We ran HSE06@PBE on boron nitride [Fmm2] and found that its theoretical energy gap is 4.61 eV. Experiment gives BN (phase not stated) a band gap of 5.9 eV (298 K).

When Li4TaBiNb2O12 [R3] (+1.5% uniaxial strain along [0001]) is calculated with optB88-vdW, the theoretical energy gap is 1.89 eV.

When K2ClBr [P4/mmm] is calculated with HSE06+D3(BJ), the theoretical energy gap is 5.23 eV.

When WMoO6 [P4mm] is calculated with PBEsol0, the theoretical energy gap is 1.86 eV.

When ScZnAlO4 [R3m] (-2% biaxial strain in the (0001) plane) is calculated with HSE06+D3(BJ)-ATM, the theoretical energy gap is 5.10 eV.

When Ca3SiO [Imma] is calculated with HSE06@PBE, the theoretical energy gap is 0.81 eV. Experimentally, Ca3SiO (Imma) has a band gap of 0.87 eV (powder, diffuse reflectance).

When SiGe7 [I-42m] is calculated with DFT-PBE, the theoretical energy gap is 0.00 eV.

When rutile titanium dioxide [P42/mnm] (+1.5% shear strain between [100] and [001]) is calculated with DFT (LDA), the theoretical energy gap is 1.77 eV. Experimentally, unstrained TiO2 (rutile, P42/mnm) has a band gap of 3.0 eV (bulk).

When Ge5SiN8 [F-43m] (+4.5% uniaxial strain along [111]) is calculated with HSE06@PBE, the theoretical energy gap is 2.78 eV.

When Ga2PAs [P-4m2] (on the lattice of Al2PAs) is calculated with GW (G0W0 from PBE), the theoretical energy gap is 1.79 eV. Experimentally, unstrained GaP0.5As0.5 (alloy, F-43m) has a band gap of 2.05 eV.

When NaInZnO2 [I4mm] (at 7.5 GPa) is calculated with DFT-PBEsol, the theoretical energy gap is 0.68 eV.

When PbLi6Sc [R-3m] is calculated with DFT-PBE, the theoretical energy gap is 0.00 eV.

When Cd7SSe2Te4 [Cm] is calculated with PBE0, the theoretical energy gap is 1.78 eV.

We ran DFT-PBE on Pd2SiGe [P21] (-2% uniaxial strain along [010]) and found that its theoretical energy gap is 0.00 eV.

When α-tin monoxide (+2.4% biaxial strain in the (001) plane) is calculated with rev-vdW-DF2, the theoretical energy gap is 0.53 eV. Measurements on unstrained SnO (P4/nmm) find a band gap of 0.7 eV.

We ran HSE03 on Sr3NCl3 [Pm-3m] and found that its theoretical energy gap is 1.78 eV.

When Nb3AlC2 [P63/mmc] is calculated with LDA (VWN), the theoretical energy gap is 0.00 eV.

We ran DFT (LDA) on Sn2S2TeSe [P3m1] and found that its theoretical energy gap is 0.00 eV.

When lanthanum gallate [Imma] is calculated with PBE+D3, the theoretical energy gap is 3.14 eV. Experiment gives LaGaO3 (Pnma) a band gap of 4.4 eV.

When Ta3VN4O4 [Cm] (+3% uniaxial strain along [010]) is calculated with HSE03, the theoretical energy gap is 2.22 eV.

When cesium silver antimony iodide [P4/mmm] is calculated with LAK, the theoretical energy gap is 0.00 eV.

We ran HSE06@PBE on Ga4TeSe3 [P3m1] (+1.5% shear strain between [1-100] and [0001]) and found that its theoretical energy gap is 1.07 eV.

We ran PBE0 on Ga2AsBi [P3m1] and found that its theoretical energy gap is 0.00 eV.

We ran PBE0 on ScBN2 [P3m1] (on the lattice of AlBN2) and found that its theoretical energy gap is 3.62 eV.

When CdGa2SnO6 [P-6m2] (on the lattice of CdIn2SnO6) is calculated with r²SCAN+rVV10, the theoretical energy gap is 0.00 eV.

When Zr2Mo3C3Sn2 [P3m1] is calculated with DFT (LDA), the theoretical energy gap is 0.00 eV.

When Al4SeS3 [Pm] is calculated with PBE+SOC, the theoretical energy gap is 1.73 eV.

We ran DFT (r2SCAN) on 24R-SiC [R3m] and found that its theoretical energy gap is 2.10 eV. Measurements on SiC (R3m) find a band gap of 2.73 eV (24R).

We ran DFT-PBEsol on LaAu3GeAl [P2/m] and found that its theoretical energy gap is 0.00 eV.

When TiHf2NbO8 [Pmmm] (+2.4% biaxial strain in the (100) plane, other dimensions held) is calculated with DFT-PBEsol, the theoretical energy gap is 0.00 eV.

When niobium pentoxide [Pmmn] is calculated with DFT (r2SCAN), the theoretical energy gap is 2.75 eV. When Nb2O5 (phase not stated) is measured, the band gap is 3.49 eV.

When BaTi2HfO6 [R3] is calculated with DFT-PBE (remark: doubtful), the theoretical energy gap is 0.00 eV.